Computed values

formula  space group  case  functional  remark  result  measured
Mo2CoB2  Immm  -  r²SCAN  -  mass per unit volume 8.93 g/cm³; decomposition energy (negative if stable) -8 meV per atom; cohesive energy per atom 6.13 eV per atom; density of states at the Fermi level 0.52 per eV per atom  -
Mn2FeGe3  P2_12_12_1  -  r²SCAN  -  atomic volume 14 Å^3/atom  -
La2GdO3  P-3m1  -  r²SCAN  -  bulk elastic modulus 135 GPa  -
FeCo6  R-3  -  r²SCAN  -  formation energy per atom 0.0 eV per atom  -
HfGeO4  I41/a  (001) surface  r²SCAN  -  E_surf 1.2 J m⁻²  -
Y4BiTe3  I4/mmm  -  the RPA on the bulk modulus (on r2SCAN's orbitals)  -  RPA bulk modulus 66.6 GPa  -
Mn4FeCo3  Immm  -  r²SCAN  -  largest local moment 3.27 μB; saturation magnetisation μ_0M_s 0.00 T; abs((N_↑ − N_↓)/(N_↑ + N_↓)) at EF 0.00 %; lowest energy among non-FM spin configurations, referenced to FM -126 meV per magnetic atom  -
NaMn16O32  Pm  -  r2SCAN+U  the magnetic order is undecided  magnetic moment per atom 0.3 μ_B/atom  -
orthorhombic EuMnO3  -  -  r²SCAN  -  atomic volume 11 Å^3/atom  volume = 11.67 Å³/atom (diffraction)
CaTi(BO3)2  R-3  -  r²SCAN  -  atomic volume 10 Å^3/atom  -
chalcopyrite MgSiP2  I-42d  -  r²SCAN  -  computed Eg 1.6 eV  band gap = 2.34 eV (chalcopyrite, UV-vis-NIR transmittance)
InSbTe3  R3m  -  a fit to the RPA's screening (on r2SCAN's bands)  -  screening parameter μ 1.16 Å⁻¹  -
Cu3NbO4  I-42m  -  r²SCAN  -  mass per unit volume 5.84 g/cm³; decomposition energy (negative if stable) 206 meV per atom; cohesive energy per atom 5.03 eV per atom; density of states at the Fermi level 0.04 per eV per atom  -
Y3RuO6  R-3  (0001)-oriented surface  r²SCAN  -  E_surf 1.2 J m⁻²  -
NbP  P-6m2  -  r²SCAN  -  computed Eg 0.0 eV  NbP (I41md): band gap = 0 eV (a metal, no gap)
HfMoP  P-62m  -  r²SCAN  -  modulus of rigidity 129 GPa; Young's modulus of elasticity 322 GPa  -